Calculated properties

crystal, symmetry, case, theory, remark, result, expt.
Ra₂NaO₆Br, #225, under biaxial strain of -0.5% in the (001) plane, HSE06, -, ρ_calc 7.485 g/cm³; average nearest-neighbour interatomic distance 2.075 Å; min. O–1NN distance 1.781 Å; distance from oxygen to the furthest atom in its first coordination sphere 1.784 Å, -
SrPdAg4, P-6m2, -, r2SCAN, -, density of states within about 0.2 eV of the Fermi energy 0.274 states/eV per atom, -
potassium gallium bromide (K₄GaBr₅), #79, "(001)-plane biaxial strain: +3%, cell clamped out of plane", MN12-SX, -, computed E_g^dir 4.258 eV, -
intermetallic NbRu₃, #25, -, MACE-MPA-0 (machine-learned potential), -, E_f -0.07 eV atom⁻¹, -
cesium rubidium telluride (CsRbTe), #216, -, PBEsol, without LO-TO splitting, highest optical phonon frequency at Γ 79 cm^-1, -
BiCaO₂I, #63, -, MS1, doubtful: it includes the strain energy of another functional's geometry, E_f -1.87 eV atom⁻¹, -
intermetallic Zr₂Co, #140, -, MACE-MPA-0 (machine-learned potential), -, E_f -0.26 eV atom⁻¹, "formation enthalpy -79.19 kJ/mol (298 K, direct synthesis calorimetry)"
SnCd₄GeO₈, #12, -, PBEsol, doubtful: the gap is so narrow that the bands may be inverted, average electron effective mass 0.16 m₀, -
NbLa₂AsO₈, #119, under biaxial strain of +1% in the (100) plane, PBEsol, -, lowest Γ-point phonon frequency excluding acoustic modes (imaginary reported as negative) 88.35 cm^-1; mean high-frequency relative permittivity 3.858; mean long-wavelength refractive index 1.964, -
Ca3InO, Pm-3m, -, PBEsol, -, E_f -1.47 eV atom⁻¹, -
zirconium germanide (ZrGe), #194, -, MACE-MPA-0 (machine-learned potential), doubtful: it relaxed to a cell whose proportions differ from the given one's by over 8%, energy difference ΔE with respect to the Fm3̄m phase 150.8 meV atom⁻¹, -
intermetallic Co₄Ni₂Al₃In₃, #139, -, PET-OMat-S (machine-learned potential), -, V/N 13.6 Å³ per atom, -
Y4PdZn2Al, R-3m, -, PET-OMat-S (machine-learned potential), without LO-TO splitting, highest optical phonon frequency at Γ 240 cm^-1, -
intermetallic Ba₂Pt₂ZnCd, #12, -, PET-MAD-S 1.6 (machine-learned potential), -, bulk modulus B_0 53 GPa, -
Sr₄SeTe₃, #65, -, HSE06, -, ρ_calc 4.707 g/cm³; average nearest-neighbour interatomic distance 3.262 Å; unit cell dimension a 9.331 Å; lattice parameter b 13.19 Å; cell length c 4.659 Å; average Sr-site bond length (6 nearest neighbors) 3.297 Å, -
zinc aluminum oxide (Zn₃AlO₄), #121, -, SevenNet-0 (machine-learned potential), -, E_f -1.70 eV atom⁻¹, -